Calculated properties

compound	symmetry	method	equilibrium volume V_0 from ML force field relaxation only (no DFT relaxation) [Å³ per atom]	MLIP formation energy (MLIP-relaxed structure, no DFT relaxation) [eV/atom]	energy relative to competing phases from a machine-learning potential, on a geometry optimized with the potential but not with DFT [meV per atom]	expt.
Ca3Y4O9	C2/c, #15	a learned potential, on a structure that the potential relaxed and DFT didn't	14.80	-3.586	145	-
Zn8Ta7HCO27	P1, #1	a learned potential, on a structure that the potential relaxed and DFT didn't	12.32	-2.373	120	-
Au3Ti8N6	R-3m, #166	a learned potential, on a structure that the potential relaxed and DFT didn't	11.60	-1.375	38	-
LaCd7Zn24NTe31	R3m, #160	a learned potential, on a structure that the potential relaxed and DFT didn't	29.10	-0.573	37	-
LiTa2O5	Cmcm, #63	a learned potential, on a structure that the potential relaxed and DFT didn't	12.35	-2.834	116	-
Mg3Pd2	P4/mbm, #127	a learned potential, on a structure that the potential relaxed and DFT didn't	17.19	-0.583	49	-
Y3CuO6	P-1, #2	a learned potential, on a structure that the potential relaxed and DFT didn't	12.73	-3.146	27	-
CsTa3Mo6Si18N36	P-6m2, #187	a learned potential, on a structure that the potential relaxed and DFT didn't	13.16	-1.066	10	-
Y3Zr2Pt3	P63/mcm	a learned potential, on a structure that the potential relaxed and DFT didn't	21.50	-0.969	25	-
Zr4S5	I4/m	a learned potential, on a structure that the potential relaxed and DFT didn't	18.46	-1.778	84	-
Rb2PdBi	Cmcm, #63	a learned potential, on a structure that the potential relaxed and DFT didn't	35.24	-0.292	77	-
TiFeB6	Pmmn, #59	a learned potential, on a structure that the potential relaxed and DFT didn't	7.73	-0.388	79	-
CoB	P213, #198	a learned potential, on a structure that the potential relaxed and DFT didn't	7.85	-0.065	294	CoB (Pnma): volume = 7.86 Å³/atom (diffraction)
K11V3O13	R3, #146	a learned potential, on a structure that the potential relaxed and DFT didn't	19.39	-2.135	62	-
Ti5NbN4	Pmmm, #47	a learned potential, on a structure that the potential relaxed and DFT didn't	11.40	-1.468	43	-
Na2Pd6Si	Fm-3m, #225	a learned potential, on a structure that the potential relaxed and DFT didn't	16.34	-0.284	56	-
Gd3Ir2Te	P21/m, #11	a learned potential, on a structure that the potential relaxed and DFT didn't	24.02	-1.040	12	-
NbNi2Si2	I4/mmm, #139	a learned potential, on a structure that the potential relaxed and DFT didn't	12.71	-0.581	50	-
Zr5Ru4	I-43m, #217	a learned potential, on a structure that the potential relaxed and DFT didn't	17.72	-0.571	58	-
Sr3Cd3Si4O14	Cm, #8	a learned potential, on a structure that the potential relaxed and DFT didn't	14.36	-2.844	34	-
Ag3Ta4Se9	R3m, #160	a learned potential, on a structure that the potential relaxed and DFT didn't	21.43	-0.634	104	-
KW5ReAsTe7	P1, #1	a learned potential, on a structure that the potential relaxed and DFT didn't	24.77	-0.140	100	-
LiLa2Ge4	Cmcm, #63	a learned potential, on a structure that the potential relaxed and DFT didn't	22.14	-0.662	81	-
K2La2Se3	R-3m, #166	a learned potential, on a structure that the potential relaxed and DFT didn't	35.09	-1.787	34	-